{"compound": "aluminum", "method": "PBEsol", "bulk elastic modulus [GPa]": 83, "measured": "bulk modulus = 70 GPa (typical value)"}
{"compound": "CeRu2Si2", "space_group": "I4/mmm", "method": "revPBE+D3", "volume [A^3/atom]": 16.3, "measured": "volume = 17.15 Å³/atom (diffraction)"}
{"compound": "spinel zinc thiochromite", "method": "rev-vdW-DF2", "elastic constant C33 [GPa]": 134, "elastic constant C44 [GPa]": 45.1, "elastic constant C66 [GPa]": 45.1}
{"compound": "Ho2Ba3P4S16", "space_group": "Pbcn", "method": "HSE06", "formation energy from the elements [eV atom⁻¹]": -1.32}
{"compound": "α-quartz germanium dioxide", "method": "r2SCAN", "formation energy from the elements [eV atom⁻¹]": -1.76, "measured": "formation enthalpy = -132.58 kcal/mol (hexagonal, 298 K, fluorine bomb calorimetry)"}
{"compound": "helvine (Mn4Be3Si3O12S)", "method": "PBE0", "formation energy from the elements [eV atom⁻¹]": -2.57}
{"compound": "monoclinic thallium gallium diselenide", "space_group": "C2/c", "method": "r2SCAN", "lattice constant a [Å]": 10.843, "lattice constant b [Å]": 10.844, "unit-cell angle β [°]": 99.73, "measured": "a = 10.772, b = 10.771, c = 15.636 Å (monoclinic layered, literature crystal structure, on the paper's own axes)"}
{"compound": "sapphire (alumina)", "method": "r²SCAN+D4", "lattice constant a [Å]": 4.748, "c lattice constant [Å]": 12.963, "measured": "a = 4.759 Å (sapphire, single crystal)"}
{"compound": "scheelite strontium tungstate", "method": "B3LYP", "volume [A^3/atom]": 15.3}
{"compound": "Zn2Ca", "space_group": "Imma", "method": "AM05", "volume [A^3/atom]": 20.2}
{"compound": "cuprous chromite", "space_group": "R-3m", "method": "vdW-DF2", "elastic constant C33 [GPa]": 388, "elastic constant C44 [GPa]": 33.7, "elastic constant C66 [GPa]": 66.2, "measured": "C33 = 470 GPa (experimental value quoted from Aktas et al.)"}
{"compound": "Cu3Ba2NaS5", "space_group": "C2/m", "method": "r2SCAN", "calculated minimum direct band gap [eV]": 0.96}
{"compound": "VMg2BiO6", "space_group": "Pnma", "method": "r²SCANh", "calculated energy band gap [eV]": 4.54}
{"compound": "RuGa2", "space_group": "Fddd", "method": "PBEsol", "lattice constant a [Å]": 4.716, "lattice constant b [Å]": 8.137, "c lattice constant [Å]": 8.667, "measured": "a = 8.19, c = 8.712 Å (orthorhombic TiSi2 type, ceramic, powder XRD, on the paper's own axes)"}
{"compound": "ZnHoCsTe3", "space_group": "Cmcm", "method": "HSE06+D3", "remark": "4f levels left out", "calculated minimum direct band gap [eV]": 2.02, "measured": "band gap = 2.12 eV (approximate value)"}
{"compound": "manganese germanium diphosphide chalcopyrite", "system": "structure from r2SCAN relaxation", "method": "PBEsol with its own U and V", "Mn spin moment [μ_B]": 4.23}
{"compound": "FeGeO6H6", "space_group": "P1", "method": "PBEsol", "formation energy from the elements [eV atom⁻¹]": -1.21}
{"compound": "tetragonal thallium monosulfide", "space_group": "I4/mcm", "method": "HSE06", "calculated minimum direct band gap [eV]": 1.63, "measured": "TlS (TlS II, α-NaFeO2 type, R-3m): optical gap = 1.0 eV (298 K, metastable high-pressure phase, measured at ambient pressure; approximate, ±0.1 eV, optical absorption)"}
{"compound": "ThSi2", "space_group": "P6/mmm", "method": "PBE", "lattice constant a [Å]": 4.129, "c lattice constant [Å]": 4.161, "measured": "a = 4.136, c = 4.126 Å (AlB2 type, low-temperature form)"}
{"compound": "Fe2TiO4", "space_group": "Imma", "method": "PBE", "formation energy from the elements [eV atom⁻¹]": -1.82, "measured": "Fe2TiO4 (alloy, Fd-3m): formation enthalpy = -1491 kJ/mol, or -2.207 eV/atom (298.15 K, assessed from experimental phase-equilibrium data)"}
{"compound": "kagome-staircase nickel orthovanadate", "method": "PBE0", "magnetization M [μ_B/atom]": 0.15}
{"compound": "chromium tetraphosphide", "space_group": "C2/c", "method": "vdW-DF-cx", "volume [A^3/atom]": 14.7}
{"compound": "B2 RhY", "space_group": "Pm-3m", "method": "B3LYP", "formation energy from the elements [eV atom⁻¹]": -1.16, "measured": "formation enthalpy = -152 kJ/mol"}
{"compound": "Zn2P2S6", "space_group": "C2/m", "method": "HSEsol", "calculated energy band gap [eV]": 3.17, "measured": "band gap = 3.5 eV"}
{"compound": "willemite (zinc silicate)", "method": "HSE06+D3", "lattice constant a [Å]": 13.886, "c lattice constant [Å]": 9.277, "measured": "a = 13.94, c = 9.3 Å (willemite, 298 K)"}
{"compound": "ottemannite tin sesquisulfide", "space_group": "Pnma", "method": "optB86b-vdW", "lattice constant a [Å]": 8.868, "lattice constant b [Å]": 3.795, "c lattice constant [Å]": 13.982, "measured": "a = 8.878, b = 3.751, c = 14.02 Å (diffraction, on the paper's own axes)"}
{"compound": "HgYCsSe3", "space_group": "Cmcm", "method": "BLYP", "lattice constant a [Å]": 4.414, "lattice constant b [Å]": 16.862, "c lattice constant [Å]": 11.443, "measured": "a = 4.223, b = 15.839, c = 10.997 Å (153 K, diffraction, on the paper's own axes)"}
{"compound": "TmFeO3", "space_group": "Pnma", "method": "HSE06", "remark": "in its own antiferromagnetic order; 4f moments left out", "magnetization M [μ_B/atom]": 0.00}
{"compound": "diopside (calcium magnesium metasilicate)", "method": "LDA", "orientation-averaged shear modulus G [GPa]": 73.0, "polycrystalline elastic modulus E [GPa]": 182, "Poisson's ratio (polycrystalline average)": 0.249, "elastic constant C11 [GPa]": 224, "elastic constant C12 [GPa]": 83.5, "elastic constant C13 [GPa]": 66.4, "measured": "shear modulus = 73 GPa (powder, ultrasonic interferometry), Young's modulus = 170 GPa (diopside, sintered bioceramic), Poisson's ratio = 0.252 (diopside, single crystal, 298 K, Hill average from single-crystal elastic constants, Brillouin scattering)"}
{"compound": "alpha-magnesium bismuthide", "space_group": "P-3m1", "method": "SCAN", "elastic constant C33 [GPa]": 73.8, "elastic constant C44 [GPa]": 14.9, "elastic constant C66 [GPa]": 16.3}
{"compound": "CrVO4-type indium vanadate", "method": "r²SCAN+rVV10", "lattice constant a [Å]": 5.743, "lattice constant b [Å]": 8.435, "c lattice constant [Å]": 6.609, "measured": "a = 5.758, b = 8.53, c = 6.587 Å (powder X-ray diffraction, on the paper's own axes)"}
{"compound": "cesium triborate", "space_group": "P2_12_12_1", "method": "RPBE", "formation energy from the elements [eV atom⁻¹]": -2.30}